{"formula": "CdInCl3", "sg": "Pnma", "xc": "r²SCAN+rVV10", "average volume per atom [Å³/atom]": 25.7}
{"formula": "Co2WTi3O", "sg": "Fd-3m", "xc": "DFT-r2SCAN", "average volume per atom [Å³/atom]": 12.8}
{"formula": "Au3K2Te3", "sg": "Fdd2", "xc": "DFT-r2SCAN", "average volume per atom [Å³/atom]": 33.1}
{"formula": "La2Hf2O7", "sg": "P21", "xc": "DFT-r2SCAN", "average volume per atom [Å³/atom]": 14.2}
{"formula": "PbAs2O6", "sg": "P-31m", "xc": "DFT-r2SCAN", "average volume per atom [Å³/atom]": 12.8}
{"formula": "Cs2SiSe3", "sg": "C2/m", "xc": "DFT-PBEsol", "average volume per atom [Å³/atom]": 36.2}
{"formula": "Ni10CsGe6", "sg": "P4/mmm", "xc": "DFT-r2SCAN", "average volume per atom [Å³/atom]": 18.1}
{"formula": "Rh9N2H6As9S9", "sg": "P2_1", "xc": "rev-vdW-DF2", "average volume per atom [Å³/atom]": 14.4}
{"formula": "InNaS2", "sg": "R-3m", "xc": "r²SCAN+rVV10", "average volume per atom [Å³/atom]": 20.7, "observed": "volume 20.76 Å³/atom (diffraction)"}
{"formula": "SnTi2O6", "sg": "P-31m", "xc": "DFT-r2SCAN", "average volume per atom [Å³/atom]": 10.8}
{"formula": "Pd11Ag24Te", "sg": "P1", "xc": "DFT-r2SCAN", "average volume per atom [Å³/atom]": 16.6}
{"formula": "GaCoS3", "sg": "P321", "xc": "r²SCAN+rVV10", "average volume per atom [Å³/atom]": 18.4}